Zn<sub>2</sub>SiTe<sub>4</sub> (I-4) / HSE06 hybrid DFT / calculated least direct gap: 1.78 eV
RbCrH4 (R3m) / HSE06 hybrid DFT / band gap by HSE06: 4.24 eV
OsTcCl<sub>6</sub> (P-31m) / r²SCAN+rVV10 / volume: 23.2 Å³ per atom
iron oxyhydroxide (Pna2<sub>1</sub>) / a study of an altermagnet's splitting in HSE06 (with r²SCAN's k-mesh correction) / mean altermagnetic splitting in HSE06: 0.088 eV
Mn<sub>3</sub>Fe<sub>3</sub>SiP<sub>2</sub> (P-62m) / r2SCAN meta-GGA / volume: 11.7 Å³ per atom
Hg2SiTe4 (I-4) / r2SCAN meta-GGA / formation energy: -0.17 eV per atom
LaAu<sub>2</sub>Ga (Cmcm) / GGA-PBE / net magnetic moment: 0.00 μB per atom
rubidium tungstate (C2/m) / DFT-LDA / formation energy: -2.41 eV per atom
Fe<sub>2</sub>WO<sub>6</sub> (P4<sub>2</sub>/mnm) / r2SCAN meta-GGA / density: 6.81 g/cm³ / energy above competing phases: 30 meV/atom / cohesive energy: 5.75 eV/atom
CsH<sub>4</sub>F<sub>5</sub> (Fdd2) / r2SCAN meta-GGA / volume: 13.7 Å³ per atom
Ba<sub>3</sub>La<sub>2</sub>Fe<sub>3</sub>O<sub>12</sub> (P1) / r²SCAN+U / formation energy: -2.54 eV per atom
AgMnCl3 (Cmc21) / r²SCAN+rVV10 / largest atomic moment: 4.40 μB / magnetisation: 0.00 T / lead of parallel spins over the best other order: -27 meV per magnetic atom
LiFeTcI<sub>6</sub> (C2) / r2SCAN meta-GGA / volume: 34.2 Å³ per atom
HfTaCo<sub>2</sub>H<sub>6</sub> (Amm2) / r2SCAN meta-GGA / density: 10.96 g/cm³ / energy above competing phases: 14 meV/atom / cohesive energy: 4.01 eV/atom / states at Fermi level: 0.23 per eV per atom
VBeAl<sub>2</sub> (P4/nmm) / GGA-PBE / calculated band gap: 0.00 eV
potassium permanganate (Pnma) / r²SCAN+U / volume: 15.7 Å³ per atom [experiment: volume 16.20 Å³/atom (diffraction)]
H<sub>2</sub>SiO<sub>2</sub> (P6<sub>1</sub>22) / G0W0 from r²SCAN, before the exciton / calculated band gap by G0W0, before the exciton: 11.10 eV
HfVMoN (P4/nmm) / r2SCAN meta-GGA / density: 10.55 g/cm³ / cohesive energy: 6.37 eV/atom / states at Fermi level: 0.34 per eV per atom
Li₂US₂ (I4/mmm) / GGA-PBE / volume: 16.3 Å³ per atom
hexavanadium tridecaoxide (Fmmm) / r2SCAN meta-GGA / volume: 11.3 Å³ per atom [experiment: V6O13 (Pc): volume 11.54 Å³/atom (95 K, diffraction)]
LaAu2Sn2 (P4/nmm) / r2SCAN meta-GGA / shear modulus: 16.1 GPa / Young's modulus: 46 GPa
Sr<sub>6</sub>Lu<sub>17</sub>AgO<sub>32</sub> (P1) / HSE06 hybrid DFT / formation energy: -3.36 eV per atom
Ca<sub>5</sub>AlSi<sub>2</sub> (I4/mcm) / r2SCAN meta-GGA / density: 2.07 g/cm³ / energy above competing phases: 40 meV/atom / cohesive energy: 3.36 eV/atom / states at Fermi level: 0.69 per eV per atom
YHg2 (I4/mmm) / r2SCAN meta-GGA / largest atomic moment: 0.15 μB / magnetisation: 0.04 T / size of the spin polarisation at Fermi level: 22 % / lead of parallel spins over the best other order: 12.8 meV per magnetic atom
Co<sub>3</sub>IrO<sub>6</sub> (R3) / r²SCAN+U / calculated band gap: 0.00 eV
Na<sub>2</sub>MnF<sub>4</sub> (Pbam) / r2SCAN meta-GGA / formation energy: -2.94 eV per atom
ErFe₂Si₂ (I4/mmm) / GGA-PBE / formation energy: -0.68 eV per atom
Ca<sub>2</sub>Ir<sub>2</sub>PdSi (C2/m) / r2SCAN meta-GGA / volume: 17.5 Å³ per atom
YAl<sub>3</sub>C<sub>3</sub> (R3m) / r2SCAN meta-GGA / calculated least direct gap: 1.51 eV
open-framework silicon (Si24) (Cmcm) / LAK / net magnetic moment: 0.00 μB per atom
CsCuSe4 (P-1) / r2SCAN meta-GGA (remark: the crystal is unstable) / energy given off on taking up O2: 2.83 eV per molecule
iron(III) fluoride (P6<sub>3</sub>/mmc) / r²SCAN+U / density: 3.25 g/cm³ [experiment: FeF3 (hexagonal): density 3.52 g/cm³]